Simulation summary

| Formula | Symmetry | Case | Functional | Remark | Result | expt. |
|---|---|---|---|---|---|---|
| InSe | - | sheet, two layers, parallel, Se over In | PET-MAD-S 1.6+D3(BJ) (machine-learned potential) | - | bilayer E$_{bind}$ per unit area 0.295 J/m² | - |
| PbMgSe2 | P63mc | - | GW (G0W0@PBEsol) | - | computed electronic band gap 1.84 eV | - |
| Bi2SeTe2 | - | sheet | DFT (LDA) | - | computed electronic band gap 1.01 eV | - |
| Heusler SnCo$_2$Ti | - | - | DFT (PBEsol) | - | volume per atom 13.5 Å³/atom | volume 14.02 Å³/atom (diffraction) |
| MoTe2 | - | sheet | DFT (r2SCAN) | doubtful: it includes the strain energy of another functional's geometry | formation energy per atom -0.28 eV per atom | - |
| boron antimonide | - | nanosheet, 2L, parallel orientation, Sb eclipsing Sb | LDA+SOC | doubtful | electron work function 4.57 eV | - |
| K$_4$BrClI$_2$ | Cm | (1+1) SL | DFT (LDA) | - | formation energy per atom -1.91 eV per atom | - |
| intermetallic Mn$_2$Fe$_2$CoNi | P4mm | (1+1) SL | DFT (PBEsol) | - | spin polarization near the Fermi level 8.37 % | - |
| Sn2Pb2SeSTe2 | Pm, monoclinic | 1 + 1 superlattice | GLLB-SC | doubtful | hole effective mass (harmonic mean over directions) 0.123 m₀ | - |
| ScGaS3 | - | sheet | SCAN | - | computed min. direct gap 1.487 eV | - |
| InS | - | sheet, two layers, parallel, S over In | PBE0@PBE | - | computed electronic band gap 2.74 eV | - |
| Ta$_3$CN$_2$ | P$\bar{6}$m2 | - | DFT (PBEsol) | - | volume per atom 10.9 Å³/atom | - |